Benchmark for C2N2 (Pbca)

Highest zone-center phonon (calculated without LO-TO splitting)
- calculated, HSE06+D3: 2493 cm⁻¹
- calculated, rVV10: 2313 cm⁻¹
- calculated, r2SCAN+D3(BJ): 2398 cm⁻¹
- measured: 2340 cm⁻¹ (20 K, Raman spectroscopy)